Computed values

PBE predicts that rocksalt RbCl has an atomic volume of 37.5 Å³/atom. In the lab, it shows a volume of 35.60 Å³/atom (diffraction).

MS2 predicts that ZnCu2Ge [Fm-3m] has a ΔH_f of 0.06 eV per atom.

PBEsol predicts that AgCuTi2 [P4/mmm] (remark: doubtful) has a room-temperature resistivity of 26.2 uOhm cm.

rigid-ion Morse (force field) predicts that stishovite (SiO2) has an atomic volume of 8.4 Å³/atom. When it is measured, the volume is 7.79 Å³/atom (diffraction).

LDA predicts that AlWMoNi [F-43m] has a DOS within ~0.2 eV of E_F of 0.832 states/eV per atom, a mean Fermi speed of 3.103 10⁵ m/s, a VRH shear modulus G of 66.62 GPa, a polycrystalline Young's modulus (Hill) of 182.9 GPa, a C11 of 291.3 GPa and a C12 of 214.1 GPa.

PBEsol predicts that ZrNi2Sn [Fm-3m] has a calculated density of 8.995 g/cm³, a mean nearest-neighbour (NN) spacing of 2.697 Å, a unit cell dimension a of 6.229 Å and an avg. NN distance at the Sn site (8 neighbors) of 2.697 Å. Experimentally, ZrNi2Sn (Fm-3m) has a density of 8.82 g/cm³ (MnCu2Al type (Heusler), X-ray density, X-ray powder diffraction) and a = 6.276 Å (diffraction).

r2SCAN gives delta-HfN ([110] axis strained uniaxially by +1.6%) a DOS within ~0.2 eV of E_F of 0.298 states/eV per atom, a mean Fermi speed of 11.02 10⁵ m/s, a direction-averaged ω_p of 9.258 eV, a direction-averaged resistivity scaling figure of merit (ρ_0λ) of 6.622 10⁻¹⁶ Ω m², an energy relative to the unstrained structure of 3.426 meV atom⁻¹ and an axial stress under uniaxial loading (tensile positive) of 5.730 GPa. Experimentally, HfN (Fm-3m) has a plasma energy of 8.09 eV (film, 295 K, Drude-Lorentz fit to published optical spectra).

r2SCAN gives Ge3Si [P-4m2] (-1.5% biaxial strain in the (001) plane) a strain along the (001) plane normal of 1.008 %.